TiSeTe (space group F-43m), on the lattice of HfSeTe / HSEsol / computed band gap 0.0 eV
Mg₂SnSiO₆ (space group C2/m) / DFT-HSE06 (remark: doubtful: it includes the strain energy of another functional's geometry) / energy of mixing from MgSiO3 and MgSnO3 in the Cmcm structure 49.14 meV/atom
InTe (indium(II) telluride) (space group R-3m), biaxial ε_∥ = -1.6%, (0001) plane / r2SCAN+D3(BJ) / energy relative to the unstrained cell 3.989 meV/atom / mean in-plane stress, positive in tension -1.119 GPa
Rb₂AuCuSe₂ (space group C2/m), +1% [001] uniaxial strain / DFT-PBEsol / computed smallest direct gap 1.381 eV
As2Se3 (space group C2/m), +3% uniaxial strain along [100], other dimensions held / DFT (LDA) / computed smallest direct gap 0.570 eV; vs expt.: unstrained As2Se3 (phase not stated): smallest direct gap = 2.2 eV (single crystal, optical absorption and photoconduction)
Y₃LuO (space group Pm-3m) / DFT-PBEsol / volume 23 Å³/atom
Na2LiAgBe4Sb4 (space group C2/m) / DFT-r2SCAN / Poisson's ratio (Hill average) 0.255 / longitudinal speed of sound in a polycrystal 4.003 km/s / transverse speed of sound in a polycrystal 2.297 km/s / elastic Debye temperature 274.4 K
Ca₂FeN₂ (space group C2/m) / SOGGA (remark: not the ground state) / volume 15 Å³/atom
MgHgTeSe (space group Cm) / r2SCAN+rVV10 (remark: doubtful: it includes the strain energy of another functional's geometry) / formation energy -0.7 eV/atom
Ge5Si3C6 (space group Cm) / DFT-r2SCAN / volume 13 Å³/atom
Cd₂ZnSeTe₂ (space group I-4m2) / Stillinger-Weber (force field) / volume 30 Å³/atom
Ca₄N₂HCl (space group R-3m) / optB88-vdW / volume 17 Å³/atom
ZrO2 (space group C2/m) / DFT-PBEsol / volume 15 Å³/atom; vs expt.: ZrO2 (P21/c): volume = 11.88 Å³/atom (diffraction)
RuRh₂Al₃ (space group P4/mmm), in the unit cell of RuCo₂Al₃ / r2SCAN+rVV10+SOC / density of states within about 0.2 eV of the Fermi level 0.222 states/eV per atom
AgPdGa (space group P-6m2) / DFT-HSE06 / computed band gap 0.0 eV
TiPt2Se3Te3 (space group P3m1), on the lattice of HfPt2Se3Te3 / r2SCAN+D3(BJ) (remark: without LO-TO splitting) / highest zone-center phonon frequency 269 cm-1